Computed values

Ba2PF (space group Pnma, No. 62) by r²SCAN → V/N 31.3 Å3/atom
RaSnWO6 (space group P2_1/m, No. 11) by r²SCAN → V/N 17.3 Å3/atom
MgCuZn3 (space group P1) by r²SCAN → V/N 14.6 Å3/atom
GaC3N5 (space group Pmmn, No. 59) by r2SCAN+rVV10 → V/N 9.8 Å3/atom
SrMnO2 (space group P3m1, No. 156) by r2SCAN+U → V/N 15.6 Å3/atom
Mg9CoPd2Au6 (space group P-31m, No. 162) by r²SCAN → V/N 16.8 Å3/atom
FeB-type YPt (space group Pnma, No. 62) by r²SCAN → V/N 22.1 Å3/atom
Ag2HfGeO5 (space group C2/m), no spin by r²SCAN → V/N 13.5 Å3/atom
NiBTe3 (space group R-3, No. 148) by r²SCAN → V/N 23.7 Å3/atom
V4MnFe3 (space group P-4m2, No. 115) by r²SCAN → V/N 12.6 Å3/atom
Zn3MoO6 (space group P31m, No. 157) by r²SCAN → V/N 14.8 Å3/atom
MoIrAl3 (space group P-62m) by r²SCAN → V/N 14.9 Å3/atom
Sc2Ag3Ge3 (space group P4/mmm, No. 123) by r²SCAN → V/N 18.1 Å3/atom
PtOF2 (space group C2/m, No. 12) by r2SCAN+rVV10 → V/N 12.1 Å3/atom
cadmium orthoborate (space group R-3c, No. 167) by r²SCAN → V/N 11.3 Å3/atom; vs experiment: Cd3(BO3)2 (Pnnm): volume 11.70 Å³/atom (290 K, diffraction)
LaGaWO6 (space group R3, No. 146) by r²SCAN → V/N 12.6 Å3/atom
Ge3Se7 (space group C2, No. 5) by r2SCAN+rVV10 → V/N 27.9 Å3/atom
TaAs (space group P-6m2) by GGA-PBEsol → V/N 17.0 Å3/atom
Zn3SnSe5 (space group C222, No. 21) by r2SCAN+rVV10 → V/N 24.5 Å3/atom
iron ditelluride (space group Pa-3, No. 205) by r²SCAN → V/N 24.7 Å3/atom; vs experiment: FeTe2 (Pnnm): volume 21.44 Å³/atom (diffraction)
RhZn3As3 (space group Cmc2_1, No. 36), spin-paired calculation by r2SCAN+rVV10 → V/N 18.5 Å3/atom
SrRhAl (space group Imma, No. 74) by r²SCAN → V/N 20.3 Å3/atom
ScZrTiFe6 (space group I-4m2, No. 119) by r²SCAN → V/N 14.3 Å3/atom
Li4Ca18Ni5Pd9N9 (space group Pmmm, No. 47) by r²SCAN → V/N 17.8 Å3/atom
lanthanum tritelluride (space group Cmcm, No. 63) by r2SCAN+rVV10 → V/N 32.3 Å3/atom
YMoSbO7 (space group P2_12_12_1, No. 19) by r2SCAN+rVV10 → V/N 13.1 Å3/atom
B2 VRu by r²SCAN → V/N 13.5 Å3/atom; vs experiment: volume 13.50 Å³/atom (diffraction)
TlNdTe2 (space group R-3m, No. 166) by r2SCAN+rVV10 → V/N 35.9 Å3/atom
LaInSe3 (space group Pnma, No. 62) by r2SCAN+rVV10 → V/N 26.4 Å3/atom
MgHf (space group P4/nmm, No. 129), spin-paired calculation by r²SCAN → V/N 22.5 Å3/atom
SrZnO (space group Cmcm, No. 63) by r²SCAN → V/N 17.3 Å3/atom
NaMgIr4 (space group F-43m) by r²SCAN → V/N 16.6 Å3/atom